Simulation summary

HSE run on Cd5Se6Zn (P3m1, No. 156), neutral Se monovacancy (site 1 of 6), calculated in a cell of 36 atoms finished: calculated largest eigenvalue gap in the neighborhood of the Fermi level = 1.777 eV, calculated HOMO-LUMO gap = 1.777 eV
RS-DDH run on ordered SnS1.6Se0.4 (P-3m1, No. 164), neutral antisite S on the Se sublattice, calculated in a cell of 45 atoms finished: calculated largest eigenvalue gap in the neighborhood of the Fermi level = 1.624 eV, calculated HOMO-LUMO gap = 1.624 eV; vs measured: undoped SnS1.6Se0.4 (alloy, P-3m1): optical gap 1.9 eV (300 K, piezoreflectance)
r²SCAN run on Ge3Ti2Zn(010) surface (Amm2, No. 38), 5.5 Å thick layer (remark: doubtful: the cells may differ in a second way, such as a distortion that only some of them made, so their differences needn't come from the stated change) finished: near-Fermi-level density of states (DOS, window half-width ≈ 0.2 eV) = 0.930 states/eV per atom
HSEsol run on CdSnAsSb (Cc), (010) surface, 13.4 Å film (remark: doubtful: it includes the strain energy of another functional's geometry) finished: specific surface energy = 0.53 J m-2
LAK run on TiSn3S6Se2 (R-3m), neutral Li interstitial, 24-atom cell, from the pure elements finished: ΔE_f = -2.25 eV
GGA-PBEsol run on HfIrNiPt (Pmmm, No. 47), Au on the Pt site, sublattice concentration 1/8 finished: near-Fermi-level density of states (DOS, window half-width ≈ 0.4 eV) = 0.637 states/eV per atom, net spin magnetic moment per cell = 0.000 μB, largest atomic spin magnetic moment = 0.000 μB
GGA-PBEsol run on Sr2SbBr (R-3m) (remark: without LO-TO splitting) finished: highest phonon wavenumber at q = 0 (without LO–TO splitting) = 137 1/cm
HSE run on Al4GePt3Sr2 (P-4m2, No. 115) finished: near-Fermi-level density of states (DOS, window half-width ≈ 0.4 eV) = 0.404 states/eV per atom
BLYP run on BiLaLi2Se4 (P2/m, No. 10), Sb on the Se site (next to 2 Bi, 1 La and 3 Li), sublattice concentration 1/16 (remark: doubtful: it includes the strain energy of another functional's geometry) finished: energy of substitution = 1.89 eV
DFT-LDA run on Au7In6Sn2 (R3, No. 146), Ga on the In site (11-fold site), sublattice concentration 1/12 finished: near-Fermi-level density of states (DOS, window half-width ≈ 0.4 eV) = 0.386 states/eV per atom
SevenNet-l3i5 (machine-learned potential) run on BiCo3La3 (P6_3/m, No. 176) finished: V/N = 25.5 Å³/atom
GGA-PBEsol run on CsRbS4Sn2Sr (Cm, No. 8) finished: mixing energy relative to Cs2SrSn2S4 and Rb2SrSn2S4 in the C2/m structure = 1.655 meV atom⁻¹, harmonic mean of the directional hole effective masses = 0.557 m0
GGA-PBEsol run on Mo5NbW6(001) surface (Immm, No. 71), 20.1 Å thick layer (remark: doubtful) finished: near-Fermi-level density of states (DOS, window half-width ≈ 0.2 eV) = 0.607 states/eV per atom
optB88-vdW run on ordered Cs0.5Li0.5Cl (P4/nmm, No. 129), Te on the Cl site (6-fold site), sublattice concentration 1/16 finished: calculated largest eigenvalue gap in the neighborhood of the Fermi level = 3.568 eV, calculated HOMO-LUMO gap = 0.000 eV
GGA-PBEsol run on O5V2 (C2/m, No. 12), Cl on the O site (3-fold site), sublattice concentration 1/20 finished: energy of substitution = 2.26 eV
SG4 run on Sb2Sc6Zn (P-62m, No. 189), Hf on the Sc site (12-fold site), dopant: Hf, 5.56% finished: near-Fermi-level density of states (DOS, window half-width ≈ 0.4 eV) = 1.264 states/eV per atom